DFT results

1. zinc blende cadmium sulfide, (001) biaxial strain, ε = +1.5%: PET-OMAD-S (machine-learned potential) energy difference ΔE with respect to the unstrained lattice 1.491 meV/atom, direction-averaged in-plane stress σ<sub>ip</sub> (positive for tension) 0.650 GPa
2. half-Heusler SnPtTi: DFT-PBEsol mean atomic volume 19.4 A^3/atom [lab value: volume = 19.48 Å³/atom (diffraction)]
3. PdRu [P4/mmm, No. 123]: DFT-PBEsol crystal density 12.40 g/cm^3, ⟨d<sub>NN</sub>⟩ 2.671 Å, Pd–neighbour distance averaged over the 12 closest atoms 2.699 Å, Ru–neighbour distance averaged over the 12 closest atoms 2.699 Å
4. face-centered cubic platinum, (001) biaxial strain, ε = +2.4%: DFT-PBEsol crystal density 21.27 g/cm^3, ⟨d<sub>NN</sub>⟩ 2.757 Å, shortest Pt–X distance (X in the first shell) 2.757 Å, longest Pt–X distance (X = first-shell neighbor) 2.837 Å, perpendicular strain ε<sub>⊥</sub> along the (001) normal -3.413 % [lab value: unstrained Pt (Fm-3m): density = 21.45 g/cm³ (pure)]
5. wurtzite boron phosphide: PBE+D3 directionally averaged hole effective mass (harmonic mean) 0.369 m_0
6. PbTiO<sub>3</sub> (lead titanate) [P4mm, No. 99], (001) biaxial strain, ε = +1.5%: DFT-PBEsol softest optical mode frequency at q = 0 (negative if unstable) 55.97 cm⁻¹
7. zinc blende boron nitride, (111) biaxial strain, ε = -1%: PBEsol on HSE06 bands + SOC directionally averaged electron mobility at 300 K 1314 cm² V⁻¹ s⁻¹, 300 K electron mobility averaged within the strain plane 1344 cm² V⁻¹ s⁻¹, cross-plane electron mobility (normal to the strained plane, 300 K) 1254 cm² V⁻¹ s⁻¹, isotropically averaged hole mobility (T = 300 K) 453.0 cm² V⁻¹ s⁻¹, average μ<sub>h</sub> in the strain plane at 300 K 558.8 cm² V⁻¹ s⁻¹, hole mobility μ<sub>⊥</sub> at 300 K (perpendicular to the strain plane) 241.3 cm² V⁻¹ s⁻¹ [lab value: BN (cubic, F-43m): hole mobility = 500 cm²/(V s) (5e+18 carriers per cm³, Hall mobility, p-type); unstrained BN (cubic, F-43m): electron mobility = 200 cm²/(V s) (300 K)]
8. Cu2PdH2 [I4/mmm], on the lattice of Li2PdH2: AM05 density of states within about 0.2 eV of the Fermi energy 0.250 states/eV per atom
9. orthorhombic ruthenium diboride: DFT-r2SCAN density of states within about 0.4 eV of the Fermi energy 0.217 states/eV per atom, Drude ħω_p (rms average over x, y and z) 3.677 eV, orientationally averaged ρλ figure of merit 19.33 10⁻¹⁶ Ω m²
10. SiC<sub>7</sub> [P-43m, No. 215]: DFT-PBEsol speed of sound (longitudinal, polycrystalline) 15.35 km/s, v<sub>t</sub> (polycrystal) 10.01 km/s, Debye temperature from elastic constants 1723 K
11. LaMg2Ge2 [P-3m1]: MACE-MPA-0 (machine-learned potential) G<sub>VRH</sub> 25.55 GPa, VRH-averaged elastic modulus E 64.35 GPa, stiffness matrix element C11 87.08 GPa, stiffness matrix element C12 31.77 GPa, stiffness matrix element C13 24.83 GPa, stiffness matrix element C33 68.32 GPa
12. Au<sub>3</sub>AgMg<sub>4</sub>Sb<sub>4</sub> [P-43m, No. 215]: optB88-vdW density of states within about 0.4 eV of the Fermi energy 0.161 states/eV per atom
13. LiC [Immm, No. 71]: DFT-PBEsol longest C–X distance (X = first-shell neighbor) 1.259 Å
14. Ag<sub>2</sub>Mo [Immm, No. 71]: PET-OMat-S (machine-learned potential) mean atomic volume 16.8 A^3/atom
15. MoNbTaP<sub>3</sub> [P3m1, No. 156]: DFT-PBEsol (remark: without LO-TO splitting) highest optical phonon frequency at Γ 420 cm⁻¹
16. ordered Sr<sub>0.5</sub>Ca<sub>0.5</sub>Te [P4/mmm, No. 123]: DFT-PBEsol G<sub>VRH</sub> 23.40 GPa, VRH-averaged elastic modulus E 58.25 GPa, max. Γ phonon freq. (computed cell) 146.9 cm⁻¹, SrTe–CaTe mixing energy (Fm-3m endmembers as reference) 20.42 meV/atom, Poisson's ratio (Hill) 0.244, speed of sound (longitudinal, polycrystalline) 3.830 km/s
17. VTaCN [P3m1, No. 156], constrained to the TaNbCN lattice: DFT-PBEsol ⟨d<sub>NN</sub>⟩ 2.042 Å, ⟨d⟩ from the V site to its 4 NNs 2.025 Å
18. CaF2-type cobalt disilicide, under uniaxial strain of +0.75% in the [001] direction: DFT-r2SCAN mean atomic volume 12.5 A^3/atom [lab value: unstrained CoSi2 (Fm-3m): volume = 12.87 Å³/atom (diffraction)]
19. hexagonal close-packed lutetium: DFT-PBEsol basal-plane resistivity due to electron-phonon scattering at 300 K 53.62 μΩ cm, phonon-limited resistivity along the c axis at 300 K 24.76 μΩ cm, dimensionless electron–phonon coupling λ<sub>el</sub>-ph 0.573, electron mean free path at 300 K 2.683 nm [lab value: resistivity = 76.6 μΩ cm (in the basal plane, 295 K, handbook value), resistivity = 34 μΩ cm (single crystal, along c, 298 K), electron–phonon coupling constant = 0.31]
20. beta-cristobalite silica [I-42d, No. 122]: PET-OMAD-S+D3(BJ) (machine-learned potential) Tr(κ<sub>L</sub>)/3 at 300 K 15.33 W/m·K, κ<sub>lat</sub> ⊥ c at 300 K 16.12 W/m·K, phonon thermal conductivity along the c-axis at 300 K 13.73 W/m·K, isotropic average of the lattice thermal conductivity tensor at 300 K in the absence of isotopic disorder 15.36 W/m·K [lab value: SiO2 (amorphous, vitreous silica): thermal conductivity = 1.4 W/(m K) (298 K); SiO2 (quartz, P3121): thermal conductivity = 6.69 W/(m K) (single crystal, in the basal plane, 273 to 290 K), thermal conductivity = 0.104 W/(cm K), or 10.4 W/(m K) (single crystal, along c, 300 K, recommended values, high purity)]
21. Au<sub>3</sub>Mo [Fm-3m, No. 225]: DFT-PBEsol (remark: not the ground state) largest atomic spin magnetic moment 0.532 μB
22. ordered Sc<sub>0.5</sub>Al<sub>0.5</sub>N [R-3m, No. 166]: PET-OMat-S (machine-learned potential) mean atomic volume 10.0 A^3/atom
23. C15 W<sub>2</sub>Hf [Fd-3m, No. 227], under uniaxial strain of +1% in the [111] direction: DFT-PBEsol bulk resistivity at room temperature 11.1 μΩ cm
24. orthorhombic silicon disulfide, under uniaxial strain of +1.2% in the [100] direction: MACE-MPA-0+D3(BJ) (machine-learned potential) energy difference ΔE with respect to the unstrained lattice 0.088 meV/atom, uniaxial stress (tension positive) 0.093 GPa